Computed values

ordered Si0.5Ge0.5O2 (Cmmm, orthorhombic), -1.5% (001) biaxial strain by PBEsol (remark: without LO-TO splitting) -> highest Γ-point phonon frequency 903 1/cm
ThGeSe (I4/mmm), +2.4% uniaxial strain along [100] by PBEsol -> elastic strain energy 5.066 meV per atom, uniaxial tensile stress (negative in compression) 2.952 GPa
indium lead iodide (In4PbI6) (Pbam, orthorhombic) by PBEsol -> V/N 36.5 A^3/atom
chromium boride (CrB4) (Immm, orthorhombic), +3% (010) biaxial strain by optB86b-vdW -> N(E) within ~0.2 eV of EF 0.123 states/eV per atom
AsSbSe2Te (R3m, rhombohedral) by PBE+D3(BJ) -> elastic stiffness constant C33 50.41 GPa, elastic stiffness constant C44 35.85 GPa, Poisson's ratio (Voigt–Reuss–Hill average) 0.238
Pd6GeSi2 (P-6, hexagonal), +2% strain applied along the [0001] axis by SCAN -> V/N 14.3 A^3/atom
Ru-Ni-Ag compound RuNiAg2 (P4/mmm, tetragonal) by PBE -> N(E) within ~0.2 eV of EF 1.138 states/eV per atom, ⟨vF⟩ 2.753 10⁵ m/s, spin polarization P close to the Fermi level -32.36 %, maximum site-projected spin moment 1.289 μ_B
3R-CuInO2, -1.6% (11-20) biaxial strain by SevenNet-l3i5 (machine-learned potential) (remark: without LO-TO splitting) -> highest Γ-point phonon frequency 648 1/cm [expt.: unstrained CuInO2 (3-layer polytype, R-3m): highest zone-centre phonon 678 cm⁻¹ (powder, Raman)]
ordered InP0.8As0.2 (R3m, rhombohedral) by PBE -> formation energy from the elements -0.23 eV atom⁻¹
Na3H6TaO7 (R3, rhombohedral), +0.8% (0001) biaxial strain by PBEsol (remark: doubtful) -> directionally averaged hole effective mass (harmonic mean) 4.856 m0
ScPb2PS6 (Fm-3m, cubic) by vdW-DF2 -> theoretical energy band gap 0.00 eV
GeSi7 (Pmm2), +1.5% shear strain between [100] and [010] by AM05 -> lowest Γ-point phonon frequency excluding acoustic modes (imaginary reported as negative) 104.3 1/cm